TiAl3-type Pd3In (I4/mmm), at 7.5 GPa / r2SCAN meta-GGA / cell length a 4.062 Å / length of lattice vector c 7.432 Å / D_calc 11.75 g/cc / average nearest-neighbor distance 2.753 Å / smallest first-neighbour distance of palladium 2.753 Å / distance from Pd to its farthest first-shell neighbor 2.873 Å; vs measured: Pd3In (I4/mmm) at ambient pressure: a = 4.1, c = 7.476 Å
ordered Al0.6Ga0.4P0.2As0.8 (Imm2) / optB88-vdW / theoretical band-gap energy 1.19 eV